Simulation summary

DFT-r2SCAN predicts that CdSn$_{2}$TeO$_{8}$ [No. 15] has a volume of 12.1 Å3/atom.

r2SCAN+rVV10 gives Zn$_{2}$BeTe$_{2}$Se [No. 36] a bulk modulus B of 60 GPa.

an independent-particle absorption spectrum (r2SCAN, shifted to HSE06's gap) gives RbKCdSn [No. 59] (gap: HSE06, wavelength: 589, thickness: 30) a calculated energy of the absorption threshold above the fundamental gap of 0.31 eV, a refractive index n (λ = 589 nm) of 4.05 and a birefringence (λ = 589 nm) of 2.406.

r2SCAN+rVV10 predicts that the (112) surface of ScMgAl$_{2}$ [No. 131] has a surface energy γ of 1.49 J m⁻².

r2SCAN+rVV10 predicts that the (110) surface of AgPb$_{3}$ [No. 123] has an E$_{vac}$ − E$_{F}$ of 4.00 eV.

Experimentally, TiCoSb (F-43m) has a thermal conductivity of 25 W/(m K) (half-Heusler, 323 K, undoped) and a thermal conductivity of 25 W/(m K) (300 K). DFT-r2SCAN predicts that half-Heusler TiCoSb [No. 216] has an aa component of the lattice thermal conductivity tensor at 300 K (BTE with r2SCAN force constants) of 24.97 W/mK, a lattice contribution to the thermal conductivity along b at 300 K (Boltzmann transport, r2SCAN meta-GGA) of 24.97 W/mK, a lattice contribution to the c-axis thermal conductivity at 300 K from Boltzmann transport theory at the r2SCAN level of 24.97 W/mK, a thermal-conductivity-weighted median phonon mean free path at 300 K from r2SCAN BTE calculations of 88.6 nm, an average lattice thermal conductivity κ$_{L}$ at 300 K without isotope scattering (Boltzmann transport equation, r2SCAN) of 25.54 W/mK and a 4-phonon to total scattering rate ratio for heat-carrying modes (phonon BTE, r2SCAN, 300 K) of 3.0 %.

DFT-r2SCAN gives BeW$_{6}$O$_{12}$ [No. 146] a direction-averaged CLTE at 300 K (full QHA with r2SCAN) of 3.7 ppm/°C and a percentage of the positive CTE contribution offset by negative-Grüneisen modes at 300 K (r2SCAN) of 3 %.

r2SCAN+U gives BaCu$_{30}$O$_{16}$ [No. 21] a modulus of rigidity of 7 GPa and a Young's modulus of 19 GPa.